{"formula": "Hf8N16NdSc7", "sg": "R-3m", "case": "element: Nd", "xc": "r²SCAN, harmonic", "min. optical phonon freq. at Γ (DFT-r2SCAN, neg. if imag.) [1/cm]": 88, "r2SCAN maximum zone-center phonon frequency without the nonanalytic correction [1/cm]": 660, "ω_min at cell-doubling q-points (r2SCAN, negative if imaginary) [1/cm]": 62, "r2SCAN most negative phonon frequency (0 if no imaginary modes) [1/cm]": 0, "maximum phonon wavenumber at the r2SCAN level [1/cm]": 660, "mean vibrational frequency from the r²SCAN functional [1/cm]": 344}
{"formula": "K3ScTe3", "sg": "C2/m", "xc": "r²SCAN+rVV10, harmonic", "min. optical phonon freq. at Γ (DFT-r2SCAN, neg. if imag.) [1/cm]": 30, "r2SCAN maximum zone-center phonon frequency without the nonanalytic correction [1/cm]": 283, "ω_min at cell-doubling q-points (r2SCAN, negative if imaginary) [1/cm]": 12, "r2SCAN most negative phonon frequency (0 if no imaginary modes) [1/cm]": 0, "maximum phonon wavenumber at the r2SCAN level [1/cm]": 290, "mean vibrational frequency from the r²SCAN functional [1/cm]": 106}
{"formula": "Ag2BaGeS4", "sg": "I-42m", "xc": "r²SCAN+rVV10, harmonic", "min. optical phonon freq. at Γ (DFT-r2SCAN, neg. if imag.) [1/cm]": -14, "r2SCAN maximum zone-center phonon frequency without the nonanalytic correction [1/cm]": 395, "ω_min at cell-doubling q-points (r2SCAN, negative if imaginary) [1/cm]": 17, "r2SCAN most negative phonon frequency (0 if no imaginary modes) [1/cm]": -14, "maximum phonon wavenumber at the r2SCAN level [1/cm]": 414}
{"formula": "Ag2Ba2Te3", "sg": "R-3m", "xc": "r²SCAN, harmonic", "min. optical phonon freq. at Γ (DFT-r2SCAN, neg. if imag.) [1/cm]": 20, "r2SCAN maximum zone-center phonon frequency without the nonanalytic correction [1/cm]": 134, "ω_min at cell-doubling q-points (r2SCAN, negative if imaginary) [1/cm]": -12, "r2SCAN most negative phonon frequency (0 if no imaginary modes) [1/cm]": -12, "maximum phonon wavenumber at the r2SCAN level [1/cm]": 143}
{"formula": "N4Si2W", "sg": "P-6m2", "xc": "r²SCAN+rVV10, harmonic", "min. optical phonon freq. at Γ (DFT-r2SCAN, neg. if imag.) [1/cm]": 15, "r2SCAN maximum zone-center phonon frequency without the nonanalytic correction [1/cm]": 1084, "ω_min at cell-doubling q-points (r2SCAN, negative if imaginary) [1/cm]": 8, "r2SCAN most negative phonon frequency (0 if no imaginary modes) [1/cm]": 0, "maximum phonon wavenumber at the r2SCAN level [1/cm]": 1084, "mean vibrational frequency from the r²SCAN functional [1/cm]": 578}
{"formula": "YZrN2", "sg": "P4/nmm", "xc": "r²SCAN, harmonic", "min. optical phonon freq. at Γ (DFT-r2SCAN, neg. if imag.) [1/cm]": 137, "r2SCAN maximum zone-center phonon frequency without the nonanalytic correction [1/cm]": 511, "ω_min at cell-doubling q-points (r2SCAN, negative if imaginary) [1/cm]": 77, "r2SCAN most negative phonon frequency (0 if no imaginary modes) [1/cm]": 0, "maximum phonon wavenumber at the r2SCAN level [1/cm]": 584, "mean vibrational frequency from the r²SCAN functional [1/cm]": 313}
{"formula": "AsIn", "xc": "r²SCAN+rVV10, harmonic", "min. optical phonon freq. at Γ (DFT-r2SCAN, neg. if imag.) [1/cm]": 213, "r2SCAN maximum zone-center phonon frequency without the nonanalytic correction [1/cm]": 213, "ω_min at cell-doubling q-points (r2SCAN, negative if imaginary) [1/cm]": 42, "r2SCAN most negative phonon frequency (0 if no imaginary modes) [1/cm]": 0, "maximum phonon wavenumber at the r2SCAN level [1/cm]": 229, "mean vibrational frequency from the r²SCAN functional [1/cm]": 147, "measured": "highest zone-centre phonon = 218.7 cm⁻¹ (zinc blende, 300 K, micro-Raman backscattering)"}
{"formula": "BCd2Fe3", "sg": "P4_132", "xc": "r²SCAN, harmonic", "min. optical phonon freq. at Γ (DFT-r2SCAN, neg. if imag.) [1/cm]": 61, "r2SCAN maximum zone-center phonon frequency without the nonanalytic correction [1/cm]": 487, "ω_min at cell-doubling q-points (r2SCAN, negative if imaginary) [1/cm]": 51, "r2SCAN most negative phonon frequency (0 if no imaginary modes) [1/cm]": 0, "maximum phonon wavenumber at the r2SCAN level [1/cm]": 492, "mean vibrational frequency from the r²SCAN functional [1/cm]": 200}
{"formula": "AlCd11PTe15Zn4", "sg": "Cm", "case": "element: P", "xc": "r²SCAN, harmonic", "min. optical phonon freq. at Γ (DFT-r2SCAN, neg. if imag.) [1/cm]": 34, "r2SCAN maximum zone-center phonon frequency without the nonanalytic correction [1/cm]": 340, "ω_min at cell-doubling q-points (r2SCAN, negative if imaginary) [1/cm]": 30, "r2SCAN most negative phonon frequency (0 if no imaginary modes) [1/cm]": 0, "maximum phonon wavenumber at the r2SCAN level [1/cm]": 342, "mean vibrational frequency from the r²SCAN functional [1/cm]": 116}
{"formula": "Ba7In4HfTa4O24", "sg": "R3m", "xc": "r²SCAN, harmonic", "min. optical phonon freq. at Γ (DFT-r2SCAN, neg. if imag.) [1/cm]": 52, "r2SCAN maximum zone-center phonon frequency without the nonanalytic correction [1/cm]": 823, "ω_min at cell-doubling q-points (r2SCAN, negative if imaginary) [1/cm]": 47, "r2SCAN most negative phonon frequency (0 if no imaginary modes) [1/cm]": 0, "maximum phonon wavenumber at the r2SCAN level [1/cm]": 823, "mean vibrational frequency from the r²SCAN functional [1/cm]": 288}
{"formula": "CuNbRb2Te4", "sg": "Fddd", "xc": "r²SCAN+rVV10, harmonic", "min. optical phonon freq. at Γ (DFT-r2SCAN, neg. if imag.) [1/cm]": 18, "r2SCAN maximum zone-center phonon frequency without the nonanalytic correction [1/cm]": 266, "ω_min at cell-doubling q-points (r2SCAN, negative if imaginary) [1/cm]": 5, "r2SCAN most negative phonon frequency (0 if no imaginary modes) [1/cm]": 0, "maximum phonon wavenumber at the r2SCAN level [1/cm]": 274, "mean vibrational frequency from the r²SCAN functional [1/cm]": 105}
{"formula": "YAl3C3", "sg": "P63/mmc", "xc": "r²SCAN, harmonic", "min. optical phonon freq. at Γ (DFT-r2SCAN, neg. if imag.) [1/cm]": 31, "r2SCAN maximum zone-center phonon frequency without the nonanalytic correction [1/cm]": 852, "ω_min at cell-doubling q-points (r2SCAN, negative if imaginary) [1/cm]": -101, "r2SCAN most negative phonon frequency (0 if no imaginary modes) [1/cm]": -101, "maximum phonon wavenumber at the r2SCAN level [1/cm]": 861}